Computed values

- ordered Ga0.25Al0.75As [Cm]: DFT-PBEsol calculated smallest direct gap 1.316 eV; vs measured: Ga0.25Al0.75As (alloy, F-43m): smallest direct gap 2.42 eV (300 K, Schottky barrier photoresponse)
- Ni2Cu3Al3 [P-6m2]: MACE-MPA-0 (machine-learned potential) bulk modulus 130 GPa
- Sc3InN4 [C2/m]: DFT-PBE static dielectric constant 50.0
- AlGaSc2O6 [R3], (0001) biaxial strain, ε = +1.5%: DFT (LDA) (remark: doubtful) hole mass (harmonic mean over directions) 1.145 m_e
- ordered Na0.8Li0.2F [I4/mmm], (001) biaxial strain, ε = -2%: DFT-r2SCAN volume 11.1 Å³ per atom
- NiIr5Ta2Ti2 [P4mm]: DFT-r2SCAN (remark: doubtful: it includes the strain energy of another functional's geometry) formation energy -0.59 eV per atom
- ordered Ga0.5Al0.5As [P1]: DFT-PBEsol lattice constant a 4.011 Å, lattice constant b 6.944 Å, lattice constant c 7.724 Å, density 4.452 g/cm³, mean distance to the nearest neighbour 2.458 Å
- magnetite (Fe3O4), (001) biaxial strain, ε = +2.4%: DFT-PBE (remark: not the ground state) density 4.905 g/cm³, mean distance to the nearest neighbour 1.974 Å, shortest distance from Fe to its first shell of neighbours 1.947 Å, longest distance from Fe to its first shell of neighbours 2.114 Å, strain normal to the (001) plane -3.204 %; vs measured: unstrained Fe3O4 (Fd-3m): density 5.18 g/cm³ (298 K)
- ordered AlP0.5As0.5 [R3m], +1% uniaxial deformation along [0001], cell otherwise fixed: MS2 calculated smallest direct gap 2.612 eV
- tungstenite (WS2) [P63/mmc]: DFT (LDA) bulk modulus 70 GPa; vs measured: bulk modulus 61 GPa
- α-Ge: WC shear modulus (Hill average) 45.29 GPa, Young's modulus (Hill average) 111.5 GPa, elastic constant C11 113.3 GPa, elastic constant C44 55.85 GPa, transverse speed of sound in a polycrystal 2.975 km/s, elastic Debye temperature 342.2 K; vs measured: shear modulus 56.46 GPa, Young's modulus 130.3 GPa (298 K, quasi-isotropic), C11 128.53 GPa (single crystal, 293 K, high purity), C44 66.8 GPa (single crystal, 293 K, high purity), transverse speed of sound 3.18 km/s (298 K, quasi-isotropic), Debye temperature 374 K
- GaAl3AsSb3 [Cm], +2% biaxial strain in the (100) plane: GW (G0W0 from PBE) calculated band gap 0.67 eV
- ReWNbS6, ultrathin sheet, biaxially strained in plane by +1.2%: GLLB-SC calculated band gap 1.47 eV
- ordered Sn3.5Ge1.5Pb [P3m1]: TPSS calculated band gap 0.00 eV
- mohite (SnCu2S3), (001) biaxial strain, ε = -2%: DFT (LDA) calculated band gap 0.00 eV
- CdVLu [Fmm2]: DFT-PBE density of states within about 0.4 eV of the Fermi level 0.631 states/eV per atom, largest spin moment on one atom 2.386 μB
- Sn2BiAu [P-3m1]: PET-MAD-S 1.6 (machine-learned potential) lowest optical phonon at the zone centre (negative if imaginary) 33.93 cm⁻¹
- TiTa2Nb3N6 [P3m1], +0.8% biaxial strain in the (0001) plane: DFT-r2SCAN density of states within about 0.4 eV of the Fermi level 0.289 states/eV per atom, energy relative to the unstrained cell 3.342 meV/atom, mean in-plane stress, positive in tension 6.006 GPa
- Au [Fm-3m]: DFT (LDA) density of states within about 0.2 eV of the Fermi level 0.273 states/eV per atom, mean Fermi velocity 13.86 10⁵ m/s, shear modulus (Hill average) 30.68 GPa, Young's modulus (Hill average) 87.36 GPa, elastic constant C11 208.0 GPa, elastic constant C12 182.5 GPa; vs measured: shear modulus 27 GPa (polycrystal, pure, annealed), Young's modulus 82.7 GPa (fcc), C11 186 GPa (fcc, single crystal, 298 K), C12 163.8 GPa (single crystal)
- AlB7N6P2 [Pm], at a pressure of 0.5 GPa: PBE+D3(BJ) longest distance from Al to its first shell of neighbours 2.717 Å, change in volume -1.856 %
- rock-salt HfN: RPBE volume 11.9 Å³ per atom; vs measured: volume 11.53 Å³/atom (diffraction)
- SnCoAg2 [P4/nmm]: PET-OMat-S (machine-learned potential) shear modulus (Hill average) 24.49 GPa, Young's modulus (Hill average) 67.56 GPa, elastic constant C11 137.0 GPa, elastic constant C12 75.76 GPa, elastic constant C13 82.68 GPa, elastic constant C33 96.84 GPa
- TaSi3C2Ge2 [Pm]: DFT-PBE shortest distance from C to its first shell of neighbours 1.811 Å, longest distance from C to its first shell of neighbours 1.891 Å
- tetragonal ZrO2, +2% biaxial strain in (110), no Poisson relaxation: DFT-PBEsol lowest optical phonon at the zone centre (negative if imaginary) 62.75 cm⁻¹, mean electronic relative permittivity 5.548, long-wavelength refractive index (mean over directions) 2.356; vs measured: ZrO2 (tetragonal, P42/nmc): refractive index 2.05 (film, visible region, approximate); unstrained ZrO2 (tetragonal, P42/nmc): electronic permittivity 4.9 (average over directions)